Calculated properties

Formula, Symmetry, Case, Functional, Result, experiment
monoclinic zinc metavanadate, #5, -, hybrid DFT (HSE06), calculated minimum direct band gap 4.121 eV; median photon energy hν for optical transitions 7.210 eV, "ZnV2O6 (C2/m): smallest direct gap = 2.6 eV (powder, diffuse reflectance)"
tetragonal VSc2AsO8, #82, under uniaxial strain of -1% in the [001] direction, DFT (LDA), calculated minimum direct band gap 2.645 eV, -
MgHgS2, Cm, "+2% biaxial strain in the (001) plane, other dimensions held", hybrid DFT (HSE06), calculated minimum direct band gap 1.962 eV; strain energy Es 7.678 meV/atom; mean in-plane normal stress in the tension-positive convention 2.459 GPa, -
Mg2Zn3SSe4, R3m, -1.5% biaxial strain in the (10-10) plane, DFT-PBEsol, calculated minimum direct band gap 1.525 eV, -
Rb3SeO4F, I4/mcm, -, hybrid DFT (HSE06), calculated minimum direct band gap 6.161 eV, -
Na4Y2ScInS8, C2/m, +3% biaxial strain in the (100) plane, hybrid DFT (HSE06), calculated minimum direct band gap 2.137 eV; median photon energy hν for optical transitions 6.704 eV, -
Y2In2SeS5, Cm, -, optPBE-vdW, calculated minimum direct band gap 0.622 eV, -
tetragonal FeO4, #121, fixed RuO4 cell, sX-LDA, calculated minimum direct band gap 1.817 eV, -
orthorhombic MgPbSe2, #59, -, DSH, calculated minimum direct band gap 2.027 eV; median photon energy hν for optical transitions 4.122 eV, -
orthorhombic HfBa2OS3, #71, -, rMGGAC, calculated minimum direct band gap 2.281 eV, -
tetragonal calcium metatantalate, #123, -, hybrid DFT (HSE06), calculated minimum direct band gap 4.230 eV, -
3C-aluminum nitride, -, under 9 GPa pressure, evGW0@r²SCAN, calculated minimum direct band gap 6.862 eV, "AlN (F-43m): smallest direct gap = 5.93 eV (film, spectroscopic ellipsometry)"